Calculated properties

NiAs-type ScTe in P6$_3$/mmc | PET-OMat-S (machine-learned potential) (remark: without LO-TO splitting) | highest-frequency Γ mode without LO–TO splitting 214 cm⁻¹
Hf3Au4 in R-3 | r2SCAN+SOC (remark: doubtful: it includes the strain energy of another functional's geometry) | E$_f$ -0.53 eV/atom
rhombohedral Fe$_6$LiGe$_3$Si in R3m, -1.2% uniaxial deformation along [0001] | MACE-MPA-0 (machine-learned potential) | strain energy per atom 1.055 meV per atom | uniaxial stress (tension positive) -2.258 GPa
trigonal Li$_5$NaP$_2$ in P3m1, under biaxial strain of +2% in the (0001) plane, other dimensions fixed | DFT-PBEsol | mean distance to the closest neighbouring atom 2.539 angstrom | shortest Na–X distance (X in the first shell) 2.695 angstrom | distance from Na to its farthest first-shell neighbor 2.980 angstrom
BeZnSnGeP4 in No. 82 | DFT (LDA) | calculated energy gap 1.01 eV
monoclinic Mo$_7$W in P2/m, (100) in-plane biaxial strain of +1.6% | EAM (force field) | V/N 16.0 Å³/atom
monoclinic LiCSe$_2$ in P2$_1$/c | LAK | calculated minimum vertical band gap 1.246 eV
InGa3TeSe3 in P3m1 | PET-OMat-S+D3(BJ) (machine-learned potential) | C$_{44}$ 8.72 GPa | VRH Poisson's ratio 0.273
orthorhombic TaVSi$_4$ in Amm2 | SevenNet-l3i5 (machine-learned potential) | E$_f$ -0.40 eV/atom
tetragonal ZnCdS$_2$ in P$\bar{4}$m2 | PET-MAD-S 1.6 (machine-learned potential) | V/N 22.3 Å³/atom
orthorhombic TlAsI$_4$ in Cmmm | DFT-PBE | m$_h$* (harmonic average over directions) 0.269 m₀
cubic SnRbCsI$_6$ in F$\bar{4}$3m, (111) in-plane biaxial strain of -1.5% | DFT-PBEsol | calculated energy gap 0.00 eV
tetrataenite (FeNi), at p = 15 GPa | DFT-PBEsol | V/N 10.1 Å³/atom [lab value: FeNi (P4/mmm) at ambient pressure: volume = 11.49 Å³/atom (diffraction)]
trigonal Sn$_4$C$_3$Ge in P3m1 | DFT (LDA) | V/N 17.7 Å³/atom
monoclinic GeSi$_3$O$_8$ in C2, (001) in-plane biaxial strain of -1.2% | SCAN | electron effective mass 0.58 m₀
trigonal Mg$_3$SbBi in P3m1, (0001) in-plane biaxial strain of +0.8% | DFT-PBEsol | V/N 26.9 Å³/atom
CrGa4 in C2/m, +2% biaxial strain in the (001) plane | DFT-r2SCAN | net magnetization 0.00 μ_B/atom
tetragonal AlInP$_2$ in P$\bar{4}$m2, (001) in-plane biaxial strain of -0.5% | DFT-PBE | static k value 12.1
trigonal Sn$_5$Si$_7$ in P3m1, under biaxial strain of +1.6% in the (10$\bar{1}$0) plane, other dimensions fixed | DFT (LDA) | strain energy per atom 6.517 meV per atom | mean in-plane stress σ$_∥$ (positive = tensile) 2.501 GPa
cubic PtSi in P2$_1$3 | SevenNet-l3i5 (machine-learned potential) | lowest optical-branch frequency at the BZ center (negative for an imaginary mode) 40.95 cm⁻¹
MoSiC2 in R3m, +2.4% biaxial strain in the (10-10) plane, other dimensions held | DFT-PBE | calculated energy gap 0.00 eV
Sr2ZrTiO6 in Fm-3m, +1% biaxial strain in the (111) plane | DFT-PBEsol (remark: doubtful) | m$_h$* (harmonic average over directions) 1.229 m₀
WS2, sheet | GFN1-xTB (tight binding) | calculated energy gap 2.16 eV
hexagonal CoRh in P$\bar{6}$m2 | DFT-PBE | net magnetization 1.23 μ_B/atom
Rb2PbSeSO6 in No. 166 | SevenNet-0 (machine-learned potential) (remark: without LO-TO splitting) | highest-frequency Γ mode without LO–TO splitting 862 cm⁻¹
monoclinic Mo$_6$WC$_7$ in Cm | PET-OMat-S (machine-learned potential) | lowest optical-branch frequency at the BZ center (negative for an imaginary mode) 110.7 cm⁻¹
tetragonal Hg$_2$Cd$_3$Se$_5$ in I$\bar{4}$m2, (110) in-plane biaxial strain of -2.4% | PET-OMat-S (machine-learned potential) | strain energy per atom 4.636 meV per atom | mean in-plane stress σ$_∥$ (positive = tensile) -1.025 GPa
monoclinic SiO$_2$ in C2, -2% uniaxial deformation along [010] | non-SCC DFTB (tight binding) | V/N 16.1 Å³/atom [lab value: unstrained SiO2 (P3121): volume = 12.58 Å³/atom (diffraction)]
In2V2O3S3 in C2, +0.8% biaxial strain in the (001) plane | DFT-PBE | net magnetization 0.39 μ_B/atom
α′-Ag3In in Pm-3m | DFT-PBE | V/N 19.0 Å³/atom [lab value: volume = 17.79 Å³/atom (diffraction)]
B2AsSb in P-4m2, +2% biaxial strain in the (001) plane | DFT-r2SCAN | strain energy per atom 9.759 meV per atom | mean in-plane stress σ$_∥$ (positive = tensile) 4.809 GPa
hexagonal ReVSe$_4$ in P$\bar{6}$m2, same cell size and shape as WReSe$_4$ | DFT (LDA) | electronic density of states near the Fermi level (within about 0.2 eV) 0.946 states/eV per atom | max. atomic spin moment m$_s$ 0.000 μ_B